According to PET-OMAD-S+D3(BJ) (machine-learned potential), Mg3ZnO4 (Pmmm) (-3% uniaxial strain along [010]) has an atomic volume of 9.1 A^3/atom.
According to WC, Cs2TiCl6 (Fm-3m) has an atomic volume of 29.5 A^3/atom. When it is measured, the volume is 29.64 Å³/atom (diffraction).
According to DFT-r2SCAN, rock salt barium monotelluride (at 1 gigapascals) has a calculated band-gap energy of 1.94 eV.
At the DFT-HSE06 level, Au8SF6 (R-3) shows a calculated smallest direct gap of 1.636 eV.
According to DFT-r2SCAN, AlGaInP<sub>3</sub> (P3m1) ((0001)-plane biaxial strain: +1%) has a total energy per atom referenced to zero strain of 2.370 meV/atom and a mean biaxial stress (tension positive) of 1.711 GPa.
According to DFT-r2SCAN, SrMgBiH (P4/nmm) has a mass density of 5.524 g/cm³, an average nearest-neighbour interatomic distance of 2.747 angstrom, an a of 4.560 angstrom, a unit-cell parameter c of 9.307 angstrom and a mean distance d<sub>avg</sub> of the 4 nearest atoms from the Sr site of 2.557 angstrom.
According to DFT-PBEsol, CoMnNi<sub>5</sub>Pt (P4/mmm) has a bulk modulus B of 214 GPa.
At the DFT-r2SCAN level, Cr<sub>4</sub>Ru (I4/m) ((001)-plane biaxial strain: +2%) shows an a of 6.566 angstrom, a unit-cell parameter c of 2.813 angstrom, a mass density of 8.464 g/cm³, an average nearest-neighbour interatomic distance of 2.488 angstrom, a shortest bond length from Cr to its first coordination sphere of 2.466 angstrom and a distance from Cr to its farthest first-shell neighbor of 3.053 angstrom.
According to SevenNet-l3i5+D3(BJ) (machine-learned potential), Cu<sub>2</sub>S<sub>2</sub>Sc<sub>2</sub>SeTe (Cm) has an E<sub>form</sub> of -1.16 eV per atom.
At the DFT (LDA) level, SrPtGe2 (R-3m) (remark: doubtful: it includes the strain energy of another functional's geometry) shows an E<sub>form</sub> of -0.74 eV per atom.
According to DFT (LDA), TiCl4 (I-42m) has a calculated band-gap energy of 3.02 eV.
At the DFT-r2SCAN level, C<sub>3</sub>Mo<sub>3</sub>NbTa<sub>2</sub> (P3m1) shows an electrical resistivity at 300 K of 14.7 μΩ-cm.
According to r2SCAN+D3(BJ)+SOC, MgTe (magnesium telluride) (P3m1) has an atomic volume of 33.2 A^3/atom. When MgTe (P63mc) is measured, the volume is 32.42 Å³/atom (diffraction).
At the DFT-PBEsol level, CaCo<sub>2</sub>O<sub>6</sub> (P-31m) (uniaxial [11-20] strain of +0.75%) shows a magnetization M of 0.44 μB per atom.
At the PET-OMAD-S (machine-learned potential) level, CuIn (C2/m) shows an E<sub>form</sub> of 0.04 eV per atom.
According to DFT-HSE06, AlBa<sub>3</sub>In<sub>3</sub>Pt<sub>3</sub>Zn<sub>2</sub> (Cm) has a DOS near E<sub>F</sub> (about ±0.4 eV) of 0.430 states/eV per atom.
According to DFT-r2SCAN, InRuZr<sub>2</sub> (P4/mmm) (at 8 gigapascals) has a lowest ω<sub>opt</sub>(Γ) (< 0 if imaginary) of 92.11 cm^-1.
At the DFT-HSE06 level, Ca<sub>5</sub>O<sub>6</sub>V (C2/m) (uniaxial [010] strain of -1%) (remark: not the ground state) shows an a of 5.783 angstrom, a lattice constant b of 9.895 angstrom, a unit-cell parameter c of 5.774 angstrom, a mass density of 3.701 g/cm³, an average nearest-neighbour interatomic distance of 2.303 angstrom and a shortest bond length from V to its first coordination sphere of 2.275 angstrom.
According to DFT-r2SCAN, Be2Al2Si2P5N (P1) (-1.2% uniaxial strain along [100]) (remark: doubtful) has a static k value of 11.3.
At the PET-MAD-S 1.6 (machine-learned potential) level, Cd<sub>2</sub>Mg<sub>2</sub>Se<sub>5</sub>Zn (I-4m2) shows a c<sub>44</sub> of 26.13 GPa, a ν (Hill average) of 0.333, a polycrystalline P-wave velocity of 4.048 km/s, an isotropic aggregate V<sub>S</sub> of 2.027 km/s and a Debye characteristic temperature from elastic data of 227.0 K.
According to DFT (LDA), L12 Ni3Pd (Pm-3m) has a c<sub>12</sub> of 197.9 GPa, a c<sub>44</sub> of 136.7 GPa, a highest spin moment of any atom of 0.658 Bohr magnetons, a ν (Hill average) of 0.317, a polycrystalline P-wave velocity of 5.966 km/s and an isotropic aggregate V<sub>S</sub> of 3.090 km/s.
According to r2SCAN+D3(BJ), NbSnS2Se2 (P-3m1) (-2.4% biaxial strain in the (0001) plane) has an a of 3.497 angstrom, a unit-cell parameter c of 12.30 angstrom, a mass density of 5.528 g/cm³, an average nearest-neighbour interatomic distance of 2.563 angstrom, a shortest bond length from Nb to its first coordination sphere of 2.599 angstrom and a distance from Nb to its farthest first-shell neighbor of 2.599 angstrom.
According to PET-OMat-S (machine-learned potential), Cd<sub>2</sub>Hg<sub>2</sub>S<sub>5</sub>Zn (Imm2) (remark: without LO-TO splitting) has a highest-frequency Γ mode without LO–TO splitting of 281 cm^-1.
According to DFT-r2SCAN, Ti4IrAg (P4/mmm) (at 2 GPa) has a (V − V<sub>0</sub>)/V<sub>0</sub> of -1.325 %.